crystal; symmetry; system; functional; remark; result; experimental value
hexagonal Co6TiSiGe5; P6mm; -; LDA (VWN); -; "average DOS within approximately ±0.4 eV of the Fermi level 0.784 states/eV per atom; largest on-site spin moment 0.000 Bohr magnetons"; -
trigonal ordered Ge0.875Si0.125; P3m1; under uniaxial strain of -1.5% in the [11-20] direction; GFN1-xTB (tight binding); -; V/N 23.9 Å3/atom; -
hexagonal AlMoCo6; P-6m2; -; SevenNet-l3i5 (machine-learned potential); -; V/N 11.4 Å3/atom; -
cubic cadmium(II) sulfide; F-43m; -; AM05; without LO-TO splitting; highest optical phonon frequency at Γ 235 cm^-1; CdS (F-43m): highest zone-centre phonon = 246 cm⁻¹ (film, 4.1 nm, 100 K, in situ resonant Raman)
orthorhombic TaNb2CN2; Imm2; (010) in-plane biaxial strain of -2%; PBE; -; calculated bandgap 0.00 eV; -
orthorhombic GaAlNBi; Pmm2; -; PBE; -; "ρ 6.587 g/cm^3; mean distance to the closest neighbouring atom 2.187 Å; cell parameter a 3.312 Å; unit-cell edge length b 3.933 Å; unit cell dimension c 6.187 Å; N-site bond length averaged over the 4 nearest neighbours 2.000 Å"; -
rock-salt lead(II) selenide; -; (001) in-plane biaxial strain of -0.8%; PBE; -; "hole effective mass (harmonic mean over directions) 0.123 mₑ; energy difference ΔE with respect to the unstrained lattice 1.615 meV atom⁻¹; average in-plane stress (tensile positive) -1.062 GPa"; unstrained PbSe (halite, Fm-3m): hole mass = 0.34 m_e
orthorhombic Ba3HfTi2O9; Pmm2; -; SevenNet-0 (machine-learned potential); -; wavenumber of the lowest-lying optical phonon at the Brillouin zone centre (negative if imaginary) -211.8 cm^-1; -
AsNbO4; Pna21; +1.6% uniaxial strain along [001]; PBEsol; doubtful; average electron effective mass 2.57 mₑ; -
Zr3VN; Cmcm; on the lattice of Zr3AlN; PBE; -; calculated bandgap 0.00 eV; -
In4P2AsSb; Pm; +0.75% uniaxial strain along [001]; r²SCAN; -; "distance from arsenic to the furthest atom in its first coordination sphere 2.707 Å; average strain perpendicular to the loading direction -0.205 %"; -
orthorhombic HfSi (hafnium monosilicide); Cmmm; -; revPBE; -; V/N 17.9 Å3/atom; HfSi (Pnma): volume = 16.97 Å³/atom (diffraction)
trigonal ScInGa2O6; P-3m1; (10-10) in-plane biaxial strain of -3%; PBEsol; -; V/N 11.0 Å3/atom; -
vacancy-ordered double perovskite caesium hafnium iodide; -; (110) in-plane biaxial strain of +2%; PBE0@PBE; -; calculated lowest direct band-gap energy E_dir 3.963 eV; -
orthorhombic SiO2 (silicon dioxide); Cmcm; (100) in-plane biaxial strain of -0.5%; Tersoff (force field); -; V/N 19.7 Å3/atom; unstrained SiO2 (P3221): volume = 12.56 Å³/atom (298 K, diffraction)
hexagonal TaW3S6Te2; P-6m2; (0001) in-plane biaxial strain of +1.5%; PBE+D3(BJ); -; "cell parameter a 3.311 Å; unit cell dimension c 24.90 Å; ρ 8.291 g/cm^3; mean distance to the closest neighbouring atom 2.514 Å; minimum first-shell distance around S 2.443 Å; distance from sulfur to the furthest atom in its first coordination sphere 2.470 Å"; -
SrSnS3; R3m; at 3 GPa; rev-vdW-DF2; -; "cell parameter a 3.991 Å; unit cell dimension c 24.94 Å; ρ 4.380 g/cm^3; mean distance to the closest neighbouring atom 2.728 Å; minimum first-shell distance around Sr 2.793 Å; distance from strontium to the furthest atom in its first coordination sphere 3.034 Å"; -
wurtzite MgO; P63mc; -; PBE; -; static dielectric constant ε_0 6.1; MgO (phase not stated): static permittivity = 9.8 (single crystal, 80 K, at 8 GHz)
orthorhombic Cu2TaNbS6; Pmc2_1; under uniaxial strain of +0.8% in the [010] direction; PBE; -; "cell parameter a 3.517 Å; unit-cell edge length b 12.08 Å; unit cell dimension c 9.585 Å; ρ 4.840 g/cm^3; mean distance to the closest neighbouring atom 2.293 Å; minimum first-shell distance around Ta 2.296 Å"; -
rhombohedral Mg2GeHgO4; R3m; -; PBE; -; formation enthalpy -1.60 eV per atom; -
cubic YNiBi; F-43m; in the unit cell of YPdBi; vdW-DF2; -; wavenumber of the lowest-lying optical phonon at the Brillouin zone centre (negative if imaginary) 103.6 cm^-1; -
BaSrTi2O6; Pm; +1.6% biaxial strain in the (100) plane; rigid-ion Morse (force field); -; V/N 12.6 Å3/atom; -
orthorhombic PbTiO2S; Amm2; external pressure of 8 GPa; LDA; -; calculated lowest direct band-gap energy E_dir 0.573 eV; -
monoclinic GeSi2N4; Pm; (100) in-plane biaxial strain of -1.2%; PET-OMAD-S (machine-learned potential); -; "energy difference ΔE with respect to the unstrained lattice 4.072 meV atom⁻¹; average in-plane stress (tensile positive) -4.950 GPa"; -
monoclinic HfZrTi2S8; Pm; -; MACE-MPA-0 (machine-learned potential); -; "G_VRH 33.07 GPa; VRH Young's modulus 86.21 GPa"; -
cubic InN (indium(III) nitride); F-43m; -; PBEsol; -; V/N 15.4 Å3/atom; InN (P63mc): volume = 15.39 Å³/atom (diffraction)
monoclinic GaB5N4P2; Cm; external pressure of 2 GPa; LDA; -; V/N 11.3 Å3/atom; -
orthorhombic In3GaP3As; Pmm2; (001) in-plane biaxial strain of +2.4%; PBE+D3(BJ); -; calculated bandgap 0.36 eV; -
rhombohedral Bi8Te9; R-3m; (0001) in-plane biaxial strain of +1%; GFN1-xTB (tight binding); -; V/N 31.0 Å3/atom; unstrained Bi8Te9 (R-3m): volume = 34.02 Å³/atom (diffraction)
trigonal ZrNbN2; P3m1; -; PET-MAD-S 1.6 (machine-learned potential); -; V/N 11.5 Å3/atom; -
cubic BZO; Pm-3m; shear strain of +2.25% between the [001] and [110] directions; HSEsol; -; calculated bandgap 4.50 eV; unstrained BaZrO3 (cubic perovskite, Pm-3m): band gap = 5.3 eV
orthorhombic YSc2In2N5; Immm; (001) in-plane biaxial strain of +1.6%; r²SCAN; -; static dielectric constant ε_0 60.9; -